{"formula": "ScSiY", "sg": "I4/mmm, #139", "xc": "r2SCAN meta-GGA", "density [g/cm³]": 3.91, "energy above competing phases [meV/atom]": -26, "cohesive energy [eV/atom]": 5.01, "states at Fermi level [per eV per atom]": 0.54}
{"formula": "V2W4O17", "sg": "P-1", "xc": "r2SCAN meta-GGA", "formation energy [eV per atom]": -2.33}
{"formula": "(001)-oriented Ba3F3Hf3KO8 surface", "sg": "P4/nmm, #129", "xc": "r2SCAN+rVV10", "ionization potential [eV]": 4.08}
{"formula": "Ba2H2Nb7O8", "sg": "I4/mmm, #139", "xc": "r2SCAN meta-GGA", "bulk modulus [GPa]": 95}
{"formula": "MoO3", "sg": "P4/nmm", "experimental value": "MoO3 (orthorhombic, Pnma): formation enthalpy -745.17 kJ/mol (298.15 K, combustion calorimetry)", "xc": "r2SCAN meta-GGA", "formation energy [eV per atom]": -2.04}
{"formula": "GeSe", "sg": "Cc", "experimental value": "GeSe (Pnma): smallest direct gap 1.15 eV (single crystal, room-temperature absorption)", "xc": "HSE06 hybrid DFT", "computed least direct gap [eV]": 1.09}
{"formula": "MgHgSn2P4", "sg": "I-4", "xc": "r2SCAN+rVV10", "bulk modulus [GPa]": 67}
{"formula": "(100)-oriented CoNi4Sc2Sn5Zr3 surface", "sg": "C2, #5", "xc": "r2SCAN meta-GGA", "surface energy [J/m²]": 1.79}